{"compound": "B3As2Sb", "space_group": "Imm2", "method": "DSH+SOC", "calculated band gap [eV]": 1.3}
{"compound": "CdZn3STe3", "space_group": "R3m", "method": "HSE06", "calculated band gap [eV]": 1.8}
{"compound": "Cu3BiSe4", "space_group": "C2/m", "method": "HSE06", "calculated band gap [eV]": 0.0}
{"compound": "SnSb2Te4", "space_group": "No. 166", "method": "r2SCAN+SOC", "calculated band gap [eV]": 0.0}
{"compound": "LuOF", "space_group": "Pnma", "system": "on the lattice of ScOF", "method": "HSE06", "calculated band gap [eV]": 7.7}
{"compound": "ZnTiF6", "space_group": "P-1", "method": "HSE06", "calculated band gap [eV]": 6.7}
{"compound": "Hf4FeNi", "space_group": "No. 123", "method": "LDA", "calculated band gap [eV]": 0.0}
{"compound": "Mn2CoGa", "space_group": "F-43m", "system": "+0.8% biaxial strain in the (111) plane", "method": "r2SCAN", "calculated band gap [eV]": 0.0, "experiment": "unstrained Mn2CoGa (F-43m): band gap = 0 eV (metallic, no gap)"}
{"compound": "LaZnSi", "space_group": "No. 187", "method": "HSE06", "calculated band gap [eV]": 0.0}
{"compound": "Y2Se3", "space_group": "No. 167", "system": "same cell size and shape as Sc2Se3", "method": "MVS", "calculated band gap [eV]": 2.4}
{"compound": "SrO2", "space_group": "Cmcm", "system": "+0.75% uniaxial strain along [001]", "method": "HSE06", "calculated band gap [eV]": 4.4}
{"compound": "HgZn3STe3", "space_group": "P3m1", "system": "+2.4% biaxial strain in the (10-10) plane, other dimensions held", "method": "HSE06", "calculated band gap [eV]": 0.4}
{"compound": "InAl6N7", "space_group": "R3m", "system": "+1% uniaxial strain along [0001]", "method": "HSE12s", "calculated band gap [eV]": 2.5}
{"compound": "CuCrO2", "space_group": "No. 63", "system": "pressure: 1.5 GPa", "method": "DD-r2SCANH", "calculated band gap [eV]": 2.9, "experiment": "CuCrO2 (R-3m) at ambient pressure: band gap = 3.2 eV"}
{"compound": "LaBiSc2O6", "space_group": "No. 146", "method": "CAM-B3LYP+SOC", "calculated band gap [eV]": 6.8}
{"compound": "Ca3NF3", "space_group": "No. 11", "method": "GAM", "calculated band gap [eV]": 2.0}